Calculated properties

formula  symmetry  case  expt.  theory  remark  result
ZnCo2S4  Fd-3m  -  -  MACE-MPA-0 (machine-learned potential)  -  volume 16 A^3/atom
RuPC  Pmm2  -  -  PBE  -  E_form 0.5 eV per atom
cubic Li3Bi  Fm-3m  +1.2% biaxial strain in the (001) plane  -  PBE  without LO-TO splitting  highest-frequency Γ mode without LO–TO splitting 322 cm^-1
V2CN  P4/mmm  -0.8% biaxial strain in the (110) plane  -  GFN1-xTB (tight binding)  -  total energy per atom referenced to zero strain 1.031 meV/atom; average of the two in-plane principal stresses (tension taken as positive) -3.414 GPa
1T-SnSe2  P-3m1  +1.5% uniaxial strain along [1-100], other dimensions held  -  LDA  without LO-TO splitting  highest-frequency Γ mode without LO–TO splitting 241 cm^-1
PTaBr8  P2/m  -  -  LDA  doubtful: it includes the strain energy of another functional's geometry  E_form -0.9 eV per atom
CdHgPCl  Pmm2  +1.2% (010) biaxial strain  -  HSE06@PBE  -  calculated band gap 1.7 eV
BiTeCl  -  free-standing 2D crystal, uniaxial ε = +0.8% along the shortest lattice translation  -  PBEsol  -  lowest q = 0 optical phonon frequency ν_opt (minus sign if imaginary) 95.58 cm^-1
Hg3Bi2S2Cl8  C2/m  -3% biaxial strain in the (001) plane, other dimensions held  unstrained Hg3Bi2S2Cl8 (C2/m): optical gap = 3.26 eV (at an unstated temperature, by optical measurement)  PBE0@PBE  -  calculated smallest direct gap 4.999 eV
diamond cubic Sn  -  at 3 GPa  -  r2SCAN  -  density of electronic states g(E) within roughly 0.2 eV on either side of the Fermi level 0.021 states/eV per atom
MgSnS2  P4mm  -  -  LDA (VWN)  -  m_e* 0.35 m0
SiPb  I-4m2  -  -  PBE+SOC  -  density of electronic states g(E) within roughly 0.2 eV on either side of the Fermi level 0.459 states/eV per atom; mean magnitude of the group velocity on the Fermi surface 11.72 10⁵ m/s
Zr4Mo5Fe3  C2/m  uniaxial [010] strain of +2%, laterally clamped  -  EAM (force field)  -  total energy per atom referenced to zero strain 6.608 meV/atom; axial stress under uniaxial loading (tensile positive) 6.278 GPa
LiNiGa2  Fm-3m  -  -  PBE  without LO-TO splitting  highest-frequency Γ mode without LO–TO splitting 405 cm^-1
cubic SnTiO3  -  -  -  PBEsol  -  calculated smallest direct gap 1.034 eV
CaAg2GeO4  I-42m  +2.4% [100] uniaxial strain  -  PBE0@PBE  -  calculated smallest direct gap 2.652 eV
CaGa5  F-43m  -  -  MACE-MPA-0 (machine-learned potential)  -  volume 20 A^3/atom
trigonal Se  -  +1.6% (0001) biaxial strain  -  PBE+D3(BJ)  -  total energy per atom referenced to zero strain 0.976 meV/atom; average of the two in-plane principal stresses (tension taken as positive) 0.445 GPa
Na3BrI2  P-3m1  +2% (0001) biaxial strain  -  PET-OMAD-S (machine-learned potential)  -  total energy per atom referenced to zero strain 1.992 meV/atom; average of the two in-plane principal stresses (tension taken as positive) 0.510 GPa
PdAuSn8  C222  -0.75% (001) biaxial strain  -  PBEsol  doubtful  density of electronic states g(E) within roughly 0.2 eV on either side of the Fermi level 0.429 states/eV per atom; total energy per atom referenced to zero strain 0.986 meV/atom
cubic K2MnF6  -  constrained to the Rb2MnF6 lattice  -  PBEsol  doubtful  m_e* 9.26 m0
Pb2NCl  R-3m  at 2 GPa  -  PBE  -  a-axis length 3.753 Å; unit-cell parameter c 22.02 Å; theoretical density 8.607 g cm⁻³; mean NN distance 2.717 Å; d_min(Pb–first shell) 2.574 Å; maximum first-shell Pb–neighbour separation r_max 2.574 Å
ZnSiCl6  R-3  -  -  r2SCAN  -  volume 20 A^3/atom
In3NP2  P3m1  -  -  PBEsol  -  volume 22 A^3/atom
CoCl2  P-3m1  -  -  HSE06  -  magnetization M 1.0 μB per atom
HAlO2  Pmmn  -  Al2O3(H2O) (phase not stated): formation enthalpy = -1970.7 kJ/mol, or -2.5531 eV/atom (298 K)  PBEsol+D3(BJ)  -  E_form -2.3 eV per atom
NbVW2  P2/m  +1.2% [010] uniaxial strain  -  PBE  -  volume 16 A^3/atom
Fe7Pd  Cmmm  -  -  optB88-vdW  -  magnetization M 2.1 μB per atom
Pd4Au3Ag2Sn3  P-3m1  -2.4% (11-20) biaxial strain  -  r2SCAN  -  volume 17 A^3/atom
14H-SiC  -  +1.6% [1-100] uniaxial strain  -  EDIP (force field)  -  total energy per atom referenced to zero strain 3.112 meV/atom; axial stress under uniaxial loading (tensile positive) 5.979 GPa
InAlSb2  P3m1  +0.75% [11-20] uniaxial strain  -  PET-MAD-S 1.6 (machine-learned potential)  -  total energy per atom referenced to zero strain 0.347 meV/atom; axial stress under uniaxial loading (tensile positive) 0.479 GPa
CdIn2Se4  Aem2  -  CdIn2Se4 (phase not stated): electron mass = 0.15 m_e (approximate, nearly independent of composition across the CdIn2Se4-CdIn2Te4 alloys, thermoelectric power)  PBE  -  m_e* 0.11 m0